CsBr₃ [Pnma, No. 62]
functional: r2SCAN
ΔEf: -1.10 eV atom⁻¹
expt.: formation enthalpy = -432.6 kJ/mol (298.15 K, National Bureau of Standards evaluation of measurements)

Ca₈N₅(110) surface [C2/m, No. 12]
functional: r2SCAN
vacuum work function: 2.03 eV

La₄Mg [I4/mmm, No. 139]
functional: r2SCAN
calculated energy band gap: 0.00 eV

Sn₅SbTe₄ [I4/m, No. 87], wavelength: 633, thickness: 10
functional: r²SCAN+rVV10, for the best-conducting or the mean polarisation
remark: above a zero of ε1 at 0.83 eV that is too damped to count
lowest plasmon energy (best-conducting or mean polarization): 14.82 eV

Sb₂Si₂Te₅ [P3̄m1, No. 164]
functional: HSE06
calculated smallest direct gap: 0.30 eV

Sc₄SeS₅ [C2/m, No. 12]
functional: TASK
calculated TASK band gap indirectness (E_dir − Eg): 0.00 eV

Rh2In3 [P-3m1]
functional: r2SCAN
ΔEf: -0.46 eV atom⁻¹

Ho₆Tl₂C [Fm3̄m, No. 225]
functional: r2SCAN
atomic volume: 25.2 Å³/atom